DFT results

compound & symmetry & system & theory & remark & calculated smallest direct gap [eV] & expt. \\
\hline
HfSTe & P2/m & freestanding sheet, layer number N = 1 & HSE12 & - & 0.293 & - \\
MgSnO3 & R3c & - & HSE06 & - & 4.335 & - \\
indium copper oxide InCu$_3$O$_2$ & Cmce & (110) face, film thickness 9.2 Å & HSE06 & - & 1.291 & - \\
Cd$_2$Zn$_2$S$_3$Te(11$\bar{2}$0) slab & R3m & film thickness 6.1 Å & N12-SX & - & 2.748 & - \\
ordered In$_{0.75}$Al$_{0.25}$As(11$\bar{2}$0) slab & P3m1 & film thickness 8.4 Å & LDA & - & 1.198 & - \\
InGa$_2$AsSb$_2$(010) slab & Imm2 & film thickness 12.9 Å & GGA-PBEsol & - & 0.643 & - \\
Ta$_3$O$_7$F(010) slab & Cmmm & film thickness 5.3 Å & EV93 & - & 2.593 & - \\
sodium aluminum selenide NaAlSe$_2$ & I4/mcm & (100) face, film thickness 7.5 Å & HISS & - & 3.963 & - \\
sodium indium oxide Na$_5$InO$_4$ & Pmmn & (010) face, film thickness 11.4 Å & HISS & - & 3.323 & - \\
K2NiF4-type Ba$_2$ZrO$_4$ & - & - & r²SCAN+D3(BJ)-ATM & - & 3.776 & - \\
copper antimony disulfide(110) slab & C2/c & film thickness 9.8 Å & HSE06 & - & 0.967 & bulk CuSbS2 (orthorhombic chalcostibite, Pnma): smallest direct gap = 1.41 eV (powder, UV-VIS-NIR diffuse reflectance) \\
ordered GaP$_{0.75}$Sb$_{0.25}$(100) slab & I$\bar{4}$2m & film thickness 14.0 Å & optPBE-vdW & - & 0.419 & - \\
potassium sodium scandium fluoride K$_2$NaScF$_6$ & - & (100) slab, roughly 12 angstroms thick & r²SCAN & - & 5.770 & - \\
UO3 & P212121 & - & HLE16 & - & 1.508 & UO3 (P21): band gap = 2.17 eV (experimental value quoted from Idriss) \\
InGa3AsSb3 & R3m & (11-20) surface, 6.5 Å film & HISS & - & 1.118 & - \\
potassium sodium zinc oxide KNaZnO$_2$ & C2/c & - & SCAN+rVV10 & - & 2.253 & - \\
CaGe$_2$As$_2$ & R$\bar{3}$m & freestanding sheet, layer number N = 1 & HSE06 & - & 1.614 & - \\
In2PAs & Pca21 & (100) surface, 7.3 Å film & HSE06 & - & 1.931 & - \\
strontium phosphide Sr$_2$P & R$\bar{3}$m & (11$\bar{2}$0) face, film thickness 8.8 Å & HSE06 & doubtful: the gap is so narrow that the bands may be crossed or inverted & 0.410 & - \\
mercury sulfide(110) slab & P4$_2$/mnm & film thickness 12.7 Å & HSE06 & - & 1.290 & bulk HgS (hexagonal, P3121): band gap = 2.0 eV (300 K) \\
AgZn$_2$BO$_4$(100) slab & I$\bar{4}$2m & film thickness 9.5 Å & HSE06 & - & 2.142 & - \\
Pb6S2SeTe3 & C2/m & (010) surface, 13.2 Å film & HISS & - & 1.687 & - \\
gallium tantalate(010) slab & Pna2$_1$ & film thickness 13.9 Å & HSE06 & - & 4.920 & - \\
magnesium zinc nitride MgZn$_2$N$_2$ & P$\bar{3}$m1 & (11$\bar{2}$0) face, film thickness 6.6 Å & HISS & - & 2.477 & - \\
Cs2NH5 & Cm & (010) surface, 10.9 Å film & BLYP+D3(BJ) & doubtful & 3.163 & - \\
beryllium diphosphide(001) slab & P2$_1$/c & film thickness 10.3 Å & HSE06 & - & 0.912 & - \\
cesium zinc arsenide CsZnAs & P$\bar{6}$m2 & (11$\bar{2}$0) face, film thickness 4.2 Å & HSE06 & - & 1.777 & - \\
lithium magnesium indium oxide LiMgInO$_3$ & Imm2 & (010) face, film thickness 4.3 Å & HSEsol & - & 3.469 & - \\
NaBGeO$_4$(100) slab & I$\bar{4}$ & film thickness 4.8 Å & HSE06 & - & 5.970 & - \\
lithium magnesium titanium oxide Li$_2$MgTiO$_4$ & I$\bar{4}$m2 & (100) face, film thickness 10.1 Å & HSE06 & - & 3.736 & - \\
ordered ZnSe$_{0.2}$Te$_{0.8}$(010) slab & Cm & film thickness 6.4 Å & GGA-PBEsol & - & 1.806 & - \\
cesium indium bromide CsInBr$_2$ & C2/c & (001) face, film thickness 13.3 Å & sX-LDA & - & 2.778 & - \\